First-principles data

Task: estimate the PET-OMat-S (machine-learned potential) result for ordered W0.5Mo0.5N in P-3m1, #164 (+1% biaxial strain in the (0001) plane).
Answer: average volume per atom 10 Å^3/atom

Task: estimate the DFT-PBEsol result for AlBaGe in P-6m2, #187.
Answer: average volume per atom 27 Å^3/atom

Q: What does SevenNet-l3i5 (machine-learned potential) give for ordered Hf0.25Zr0.75O2 in Cmmm, #65?
A: The average volume per atom is 13 Å^3/atom.

Task: estimate the DFT-r2SCAN result for cubic CsPbF3 in Pm-3m (+1% biaxial strain in the (001) plane).
Answer: average volume per atom 22 Å^3/atom
Measurements on unstrained CsPbF3 (Pm-3m) find a volume of 22.12 Å³/atom (diffraction).